DFT results

compound, symmetry, system, theory, remark, result, expt.
antifluorite lithium selenide, -, -, PBE, -, unit-cell parameter a 6.005 Å; mass per unit volume 2.848 g cm⁻³; average nearest-neighbour interatomic distance 2.600 Å; distance from selenium to the closest atom in its first coordination shell 2.600 Å; maximum first-shell Se–neighbour separation r_max 2.600 Å, "a = 6.002 Å (antifluorite), density = 2.91 g/cm³"
KLaTi2O6, Amm2, at 4 GPa, SevenNet-0+D3(BJ) (machine-learned potential), -, V/N 12 A^3/atom, -
HfZr3O8, Pmmm, -, LAK, -, computed minimum direct band gap 4.183 eV, -
Ge₅C₃, P4̄3m, -, PBEsol, -, mass per unit volume 5.741 g cm⁻³; average nearest-neighbour interatomic distance 2.086 Å; unit-cell parameter a 4.869 Å; ⟨d⟩ from the C site to its 4 NNs 2.060 Å, -
In₆AlP₅As₂, I4mm, -, PET-OMAD-S (machine-learned potential), without LO-TO splitting, ω_max(Γ) 374 cm⁻¹, -
Mn₂ZrTiO₆, R3, +2.4% biaxial strain in the (0001) plane, mBJ, not the ground state, largest single-site spin moment (m_max) 4.597 μ_B, -
rock-salt SrSe, Fm-3m, +3% biaxial strain in the (001) plane, PBEsol, -, hole effective mass (harmonic mean over directions) 0.415 m_0; E_strained − E_unstrained 17.08 meV/atom; average in-plane stress (tensile positive) 2.885 GPa, -
CaFCl, P6₃/mmc, +1% biaxial strain in the (11-20) plane, PBE+D3(BJ), -, computed minimum direct band gap 5.658 eV, -
rhombohedral LaFeO3, R-3c, spins alternating (0001) planes, LDA, -, largest single-site spin moment (m_max) 3.592 μ_B, "LaFeO3 (Pnma): ordered moment = 3.77 μB (powder, for Fe, time-of-flight neutron diffraction)"
Li₂NbBiO₆, R3̄, -, r²SCAN+rVV10, -, lowest ω_opt(Γ) (< 0 if imaginary) 119.3 cm⁻¹, -
Mn₂FeO₆, -, ultrathin sheet, PBEsol, not the ground state, magnetic moment per atom 0.9 μB per atom, -
Hf₃Co₃Ge₂Si, P6̄, on the lattice of Ti3Co3Ge2Si, PBEsol, -, electronic density of states near the Fermi level (within about 0.2 eV) 0.594 states/eV per atom, -
cubic zinc telluride, -, -1% biaxial strain in the (001) plane, PBEsol, -, E_strained − E_unstrained 1.412 meV/atom; average in-plane stress (tensile positive) -0.698 GPa, -
LiIrAu, Imma, -, PBEsol, -, unit-cell parameter a 4.874 Å; c-axis lattice parameter 7.783 Å; mass per unit volume 12.76 g cm⁻³; average nearest-neighbour interatomic distance 2.677 Å; distance from iridium to the closest atom in its first coordination shell 2.437 Å; maximum first-shell Ir–neighbour separation r_max 2.668 Å, -
CuZnAlBi2, Pmmm, -, PBE, -, E_form 0.3 eV per atom, -
zinc-blende SiGe, -, at 1 GPa, PET-OMat-S (machine-learned potential), -, V/N 22 A^3/atom, -